hexagonal perovskite RbNiCl$_3$ / DFT (PBEsol) / volume 23.8 Å³ per atom; vs experiment: volume 24.74 Å³/atom (diffraction)
MnFeCoNi [P4mm] / PET-OMat-S (machine-learned potential) / volume 10.8 Å³ per atom
TiNbCo$_4$Al$_2$ [#115], +0.5% biaxial strain in the (001) plane / DFT (PBE) / volume 12.9 Å³ per atom
CuAu-type MgIn, +2% biaxial strain in the (110) plane / revTPSS / volume 23.1 Å³ per atom; vs experiment: unstrained MgIn (P4/mmm): volume 23.03 Å³/atom (diffraction)
Na$_2$Mg$_2$CS [#99], +1.5% biaxial strain in the (001) plane / DFT (PBEsol) / volume 18.3 Å³ per atom
HfTi$_2$Ta$_3$N$_6$ [#25], -1.5% uniaxial strain along [001] / CHGNet 0.3.0 (machine-learned potential) / volume 10.5 Å³ per atom
CuIn$_2$Al$_3$O$_8$ [#8], +1.6% biaxial strain in the (001) plane / SevenNet-l3i5 (machine-learned potential) / volume 11.6 Å³ per atom
LiGa [Fd-3m] / r2SCAN meta-GGA / volume 14.9 Å³ per atom; vs experiment: volume 14.67 Å³/atom (diffraction)
Ti$_5$C$_2$N$_3$ [#166], -3% biaxial strain in the (0001) plane / DFT (PBEsol) / volume 9.1 Å³ per atom
W$_4$Hf$_3$Si$_5$ [#8], +1.5% biaxial strain in the (001) plane / optB88-vdW / volume 17.1 Å³ per atom
Ru3NiSi4 [Pm] / DFT (PBEsol) / volume 13.0 Å³ per atom
Mn$_3$Co$_4$ [#166], -1% biaxial strain in the (0001) plane / DFT-LDA / volume 9.6 Å³ per atom
Pb$_6$SeTe$_5$ [#164], -1% uniaxial strain along [11-20] / r2SCAN meta-GGA / volume 33.8 Å³ per atom
Pb$_2$ZrTiO$_6$ [#99], -1% uniaxial strain along [110] / DFT (PBEsol) / volume 13.5 Å³ per atom
YAlN$_2$ [#160], at 1.5 GPa / CHGNet 0.3.0+D3(BJ) (machine-learned potential) / volume 14.0 Å³ per atom
Ga$_5$AlP$_4$As$_2$ [#156], +1.6% uniaxial strain along [11-20] / PET-OMat-S (machine-learned potential) / volume 22.4 Å³ per atom
ordered Hf$_{0.5}$Ti$_{0.5}$N [#5], -2.4% biaxial strain in the (001) plane / PET-MAD-S 1.6 (machine-learned potential) / volume 10.4 Å³ per atom
TaMo [#65] / MACE-MPA-0 (machine-learned potential) / volume 16.8 Å³ per atom
HgZnTe2 [P-4m2] / PBE+D3 / volume 31.7 Å³ per atom
YGaN$_2$ [#166] / DFT (PBEsol) / volume 11.8 Å³ per atom
HfMoTi$_2$O$_8$ [#65] / SevenNet-l3i5 (machine-learned potential) / volume 11.6 Å³ per atom
Y2ScInN4 [P2/m], -1.5% biaxial strain in the (010) plane / DFT (PBEsol) / volume 12.8 Å³ per atom
SnO$_2$ [#137] / PET-OMat-S+D3(BJ) (machine-learned potential) / volume 11.7 Å³ per atom; vs experiment: SnO2 (P42/mnm): volume 11.97 Å³/atom (diffraction)
PtAgCu$_4$ [#6] / EAM (force field) / volume 13.1 Å³ per atom
GeHf5N8 [R-3m] / r2SCAN meta-GGA / volume 12.7 Å³ per atom
Ga$_7$As$_6$Sb [#119], -1.6% biaxial strain in the (001) plane / PET-OMat-S (machine-learned potential) / volume 24.2 Å³ per atom
ordered Sn$_{0.5}$Si$_{0.5}$O$_2$ [#65], -0.5% uniaxial strain along [100] / DFT-LDA / volume 9.7 Å³ per atom
ordered PbS$_{0.375}$Se$_{0.625}$ [#12] / r2SCAN meta-GGA / volume 28.4 Å³ per atom
ScHfFe$_4$ [#216], -1.5% biaxial strain in the (110) plane / PET-OMat-S (machine-learned potential) / volume 13.8 Å³ per atom
ordered Cd$_{0.5}$Zn$_{0.5}$Te [#160], -1% biaxial strain in the (0001) plane / DFT-LDA / volume 30.0 Å³ per atom
Cs$_2$SiF$_6$ [#225], at 2.5 GPa / DFT (PBEsol) / volume 17.4 Å³ per atom; vs experiment: Cs2SiF6 (Fm-3m) at ambient pressure: volume 19.52 Å³/atom (diffraction)
La$_2$PtAlSn$_2$ [#44], +0.8% biaxial strain in the (001) plane / rev-vdW-DF2 / volume 27.3 Å³ per atom